crystal	space group	theory	remark	result	experiment
Al2Y6CN	P4/mmm, #123	r2SCAN meta-GGA	-	volume 22.5 Å³ per atom	-
In4Si3GeO14	R-3m	HSE06 hybrid DFT	-	theoretical band gap 3.59 eV	-
WIr5 intermetallic	Amm2, #38	DFT-LDA	doubtful: it includes the strain energy of another functional's geometry	energy of formation -0.16 eV per atom	-
C12H8AgN5O3	C2, #5	HSE06+D3(BJ)	-	volume 11.1 Å³ per atom	volume = 11.46 Å³/atom (293 K, diffraction)